1. monoclinic ordered Hf0.6Zr0.4S2 (space group C2/m), +2% uniaxial strain along [010], other dimensions held: PBE+D3(BJ) (remark: doubtful) mean electron mass 0.61 electron masses
2. monoclinic Cd3Zn3STe5 (space group Cm), -0.5% biaxial strain in the (001) plane: Stillinger-Weber (force field) volume 29 Å³ per atom
3. Ga2PAs (space group P-4m2), +0.5% biaxial strain in the (100) plane: PW91 computed band gap 0.6 eV [measured: unstrained Ga2PAs (alloy, F-43m): band gap 2.0 eV (300 K)]
4. trigonal InScNAs (space group P3m1), on the lattice of InGaNAs: SCAN density of states within about 0.2 eV of the Fermi level 0.296 states/eV per atom
5. rhombohedral ordered Hf0.4Zr0.6O2 (space group R-3m), +2% biaxial strain in the (0001) plane: DFT-PBEsol mean electron mass 0.86 electron masses
6. fluorite-type cobalt disilicide (space group Fm-3m), -2.25% biaxial strain in the (110) plane: PET-MAD-S 1.6 (machine-learned potential) energy relative to the unstrained cell 12.89 meV/atom, mean in-plane stress, positive in tension -7.881 GPa
7. tetragonal intermetallic NiMn (space group P4/mmm): DFT-r2SCAN (remark: doubtful) density of states within about 0.4 eV of the Fermi level 0.666 states/eV per atom
8. trigonal indium gallium aluminum nitride (InGa2Al3N6) (space group P31m): DFT-PBE static permittivity 10